{"compound": "BaSnGeO5", "space_group": "C2/c", "method": "r2SCAN", "cell volume per atom [Å^3/atom]": 14.4}
{"compound": "tetragonal BaPd4Sn2", "space_group": "No. 140", "method": "r2SCAN", "cell volume per atom [Å^3/atom]": 20.9}
{"compound": "monoclinic Hf2Fe7", "space_group": "No. 12", "method": "r2SCAN", "cell volume per atom [Å^3/atom]": 13.7}
{"compound": "orthorhombic Ti3PtN", "space_group": "No. 63", "method": "r2SCAN", "cell volume per atom [Å^3/atom]": 13.7}
{"compound": "triclinic C18H18ClNO", "space_group": "No. 2", "method": "r²SCAN+rVV10", "cell volume per atom [Å^3/atom]": 9.3}
{"compound": "tetragonal Ag3Au4Ga", "space_group": "No. 139", "method": "r2SCAN", "cell volume per atom [Å^3/atom]": 17.2}
{"compound": "rhombohedral Sr4Pd2Pt", "space_group": "No. 166", "method": "r2SCAN", "cell volume per atom [Å^3/atom]": 29.2}
{"compound": "orthorhombic Y3Mg2Au3Cd", "space_group": "No. 38", "method": "r2SCAN", "cell volume per atom [Å^3/atom]": 22.6}
{"compound": "Cs3CdI5", "space_group": "Pnma", "method": "r²SCAN+rVV10", "cell volume per atom [Å^3/atom]": 47.8}
{"compound": "trigonal AgNb2Se4", "space_group": "No. 156", "method": "r²SCAN+rVV10", "cell volume per atom [Å^3/atom]": 21.3}
{"compound": "Ca2LaCu2", "space_group": "P4/mbm", "method": "r2SCAN", "cell volume per atom [Å^3/atom]": 26.5}
{"compound": "orthorhombic ordered Hf2.5Zr1.5N", "space_group": "No. 72", "method": "r2SCAN", "cell volume per atom [Å^3/atom]": 18.6}
{"compound": "monoclinic LiTlMg2Cl6", "space_group": "No. 15", "method": "r²SCAN+rVV10", "cell volume per atom [Å^3/atom]": 27.4}
{"compound": "tau-Ti3Ni20B6", "method": "r2SCAN", "cell volume per atom [Å^3/atom]": 9.8}
{"compound": "Sc3AsO7", "space_group": "C2221", "method": "r2SCAN", "cell volume per atom [Å^3/atom]": 10.6}
{"compound": "monoclinic Ra2P7I", "space_group": "No. 11", "method": "r²SCAN+rVV10", "cell volume per atom [Å^3/atom]": 28.0}
{"compound": "cubic strontium fluoride", "space_group": "No. 225", "method": "r2SCAN", "cell volume per atom [Å^3/atom]": 16.2, "expt.": "volume = 16.26 Å³/atom (diffraction)"}
{"compound": "Ba2Pd4Sb3P", "space_group": "P-4m2", "method": "r2SCAN", "cell volume per atom [Å^3/atom]": 23.4}
{"compound": "Ag6Zn3Al2", "space_group": "R-3m", "method": "r2SCAN", "cell volume per atom [Å^3/atom]": 16.1}
{"compound": "triclinic Sr3LaBiCu2HgO10", "space_group": "No. 1", "method": "r²SCAN+U", "cell volume per atom [Å^3/atom]": 14.2}
{"compound": "monoclinic Li4GaIrO6", "space_group": "No. 5", "method": "r2SCAN", "cell volume per atom [Å^3/atom]": 8.9}
{"compound": "orthorhombic Sr2Au2Bi", "space_group": "No. 65", "method": "r²SCAN+rVV10", "cell volume per atom [Å^3/atom]": 27.9}
{"compound": "monoclinic K3NdSm2Te6", "space_group": "No. 12", "method": "r²SCAN+rVV10", "cell volume per atom [Å^3/atom]": 36.3}
{"compound": "monoclinic RaAm2Si2S8", "space_group": "No. 9", "method": "r²SCAN+rVV10", "cell volume per atom [Å^3/atom]": 24.7}